ordered W0.5Mo0.5SSe (space group P3m1, no. 156), Cl_S defect (next to 3 Mo), doped at 1 in 8, biaxially strained by -1.5% in the (0001) plane; PBE+D3(BJ); unit cell dimension a 3.165 Å; length of lattice vector c 12.51 Å; ⟨d⟩ from the doped site to its 3 NNs 2.482 Å; atomic volume change ΔΩ/Ω0 0.250 %
TaNb2TiC4 (space group P2/m, no. 10), neutral Nb_Ta defect, relative to the pure elements, supercell of 32 atoms; DFT-PBE; defect formation energy 0.1 eV
half-Heusler TiPtGe (space group F-43m), (110) surface, 6.4 Å film; DFT-PBE; surface energy per unit area 1.9 J/m2
monoclinic TaInO4; DFT-r2SCAN; unit cell dimension a 4.848 Å; lattice parameter b 5.811 Å; length of lattice vector c 5.179 Å; crystallographic density Dx 8.190 g/cm3; average nearest-neighbor distance ⟨dNN⟩ 1.967 Å; conventional unit cell angle β 91.30 deg [experimental value: a = 4.826, b = 5.775, c = 5.155 Å (wolframite, powder XRD, on the paper's own axes)]
GeBiSbTe4 (space group R3m), sheet, 1 layer; DFT (LDA) (remark: doubtful); E_vac − E_VBM 5.3 eV
Na3As-type Rb3As (space group P63/mmc), (0001) surface, 10.9 Å film; DFT-r2SCAN; surface energy per unit area 0.2 J/m2
ordered AlAs0.5P0.5 (space group P4/mmm, no. 123); DFT-PBE; bulk modulus 91 GPa
YGe3 (space group C2/c, no. 15), Hf_Y defect, 1 out of 8; DFT-r2SCAN; density of states N(E) averaged over approximately EF ± 0.4 eV 0.294 states/eV per atom
ordered Ta0.5Nb0.5N (space group P-6m2, no. 187); DFT-PBEsol; E_form -1.3 eV/atom
NiSi2 (space group Fm-3m), (111) surface, 6.2 Å film; DFT-PBEsol; density of states N(E) averaged over approximately EF ± 0.2 eV 0.430 states/eV per atom
zinc-blende SiGe (space group F-43m); DFT-PBEsol; polycrystalline P-wave velocity 6.320 km/s; vt (polycrystal) 3.812 km/s; θD from elastic constants 453.0 K
TiMgO3 (space group C2/m, no. 12), neutral v_O defect (4-fold site), relative to the pure elements, supercell of 30 atoms; TPSS (remark: doubtful: it includes the strain energy of another functional's geometry); defect formation energy 5.6 eV
ordered PtSe1.25Te0.75 (space group P3m1, no. 156), Bi_Se defect (site 3 of 5), x_Bi = 20%; r2SCAN+D3(BJ); density of states N(E) averaged over approximately EF ± 0.4 eV 0.315 states/eV per atom
Al3In3SbP3As2 (space group Cm, no. 8); MACE-MPA-0+D3(BJ) (machine-learned potential); E_form -0.3 eV/atom
ordered Sn0.5Si2Ge1.5C (space group Cm, no. 8), Bi_Ge defect (site 3 of 3), 1 out of 9; DFT-r2SCAN; density of states N(E) averaged over approximately EF ± 0.4 eV 0.087 states/eV per atom
AlScBi2O6 (space group I4/m, no. 87); DFT-PBEsol; unit cell dimension a 5.468 Å; length of lattice vector c 7.844 Å; crystallographic density Dx 8.295 g/cm3; average nearest-neighbor distance ⟨dNN⟩ 2.019 Å; Bi–neighbour distance averaged over the 8 closest atoms 2.588 Å
CuCo (space group P2/m, no. 10); DFT-PBEsol; unit cell dimension a 4.384 Å; lattice parameter b 2.446 Å; length of lattice vector c 8.201 Å; crystallographic density Dx 9.367 g/cm3; average nearest-neighbor distance ⟨dNN⟩ 2.428 Å; conventional unit cell angle β 99.06 deg
Bi2O2Te (101) surface (space group I4/mmm, no. 139), film thickness 7.6 Å; DFT-PBE; E_vac − E_VBM 4.4 eV
Cu7InO4 (space group C2/m, no. 12); DFT-r2SCAN; unit cell dimension a 6.338 Å; lattice parameter b 5.975 Å; length of lattice vector c 9.098 Å
BiSeI (space group Pnma), (010) surface, 8.4 Å film; DFT (LDA); electron affinity χ 4.4 eV [experimental value: BiSeI (Pnma): electron affinity = 4.1 eV (film, UPS ionisation energy minus the measured optical gap)]
MnSe (space group R-3m, no. 166); DFT-PBE; largest local magnetic moment (spin contribution) 4.162 Bohr magnetons
body-centered cubic Mo (001) surface, film thickness 7.8 Å; RPBE; density of states N(E) averaged over approximately EF ± 0.2 eV 1.380 states/eV per atom
Sc2Ge2Te5 (space group P-3m1), neutral Ge vacancy, 36-atom cell, from the pure elements; DFT (LDA) (remark: doubtful: it includes the strain energy of another functional's geometry); defect formation energy 0.4 eV
Mo3B2 (space group P4/mbm), (100) surface, 9.0 Å film; DFT-PBE; surface energy per unit area 3.0 J/m2
InGaSeTe (space group R3m); PBE+D3(BJ); arithmetic mean of the Voigt and Reuss shear moduli 16.47 GPa; Young's modulus (Voigt–Reuss–Hill average) 41.09 GPa; single-crystal elastic constant C11 69.42 GPa; single-crystal elastic constant C12 19.30 GPa
SnTiSi8C10 (space group R3m, no. 160); DFT-PBEsol; bulk modulus 203 GPa
La-123 (Cu3LaBa2O7), N_O defect (site 2 of 4), x_N = 7.14%; RPBE; density of states N(E) averaged over approximately EF ± 0.4 eV 0.389 states/eV per atom
CuNi2Co2 (space group R-3m, no. 166); MACE-MPA-0 (machine-learned potential); atomic volume 11 A^3/atom
HfSeTe (space group P3m1), sheet, 3 layers; rev-vdW-DF2 (remark: doubtful: it includes the strain energy of another functional's geometry); energy of cleavage 0.3 J/m2
MnP-type IrSi (001) surface, film thickness 6.3 Å; DFT-PBEsol; workfunction 5.0 eV [experimental value: IrSi (Pnma): work function = 5.08 eV (photoemission in UHV)]
BiAuTe4 (space group P2/m, no. 10); DFT-PBEsol; density of states N(E) averaged over approximately EF ± 0.2 eV 0.395 states/eV per atom
CoFeMn (100) surface (space group I4mm, no. 107), film thickness 7.0 Å; DFT-PBEsol; density of states N(E) averaged over approximately EF ± 0.2 eV 1.230 states/eV per atom; spin polarization near the Fermi level -3.48 %